First-principles data

MnP-type ZrTe / r2SCAN / zero-point volume expansion: 0.31 % of volume / V(300 K): 25.03 Å3/atom / crystal density (300 K): 7.26 g/cm³ / static-lattice bulk modulus: 90 GPa / inverse compressibility at 0 K: 89 GPa / inverse compressibility at room temperature: 86 GPa [expt.: volume = 24.20 Å³/atom (293 K, diffraction)]
C54 TiGe2 / r2SCAN / zero-point volume expansion: 0.52 % of volume / V(300 K): 16.02 Å3/atom / crystal density (300 K): 6.67 g/cm³ / static-lattice bulk modulus: 119 GPa / inverse compressibility at 0 K: 116 GPa / inverse compressibility at room temperature: 112 GPa [expt.: volume = 15.97 Å³/atom (diffraction), density = 6.69 g/cm³ (TiSi2 type, X-ray)]
Ni20Ga3B6 (Fm-3m, no. 225) / r2SCAN / zero-point volume expansion: 0.67 % of volume / V(300 K): 9.82 Å3/atom / crystal density (300 K): 8.45 g/cm³ / static-lattice bulk modulus: 236 GPa / inverse compressibility at 0 K: 230 GPa / inverse compressibility at room temperature: 225 GPa
Zr2Si (I4/mcm, no. 140) / r2SCAN / zero-point volume expansion: 0.37 % of volume / V(300 K): 19.55 Å3/atom / crystal density (300 K): 5.96 g/cm³ / static-lattice bulk modulus: 131 GPa / inverse compressibility at 0 K: 129 GPa / inverse compressibility at room temperature: 128 GPa [expt.: volume = 19.29 Å³/atom (diffraction), density = 5.99 g/cm³ (tetragonal, theoretical density)]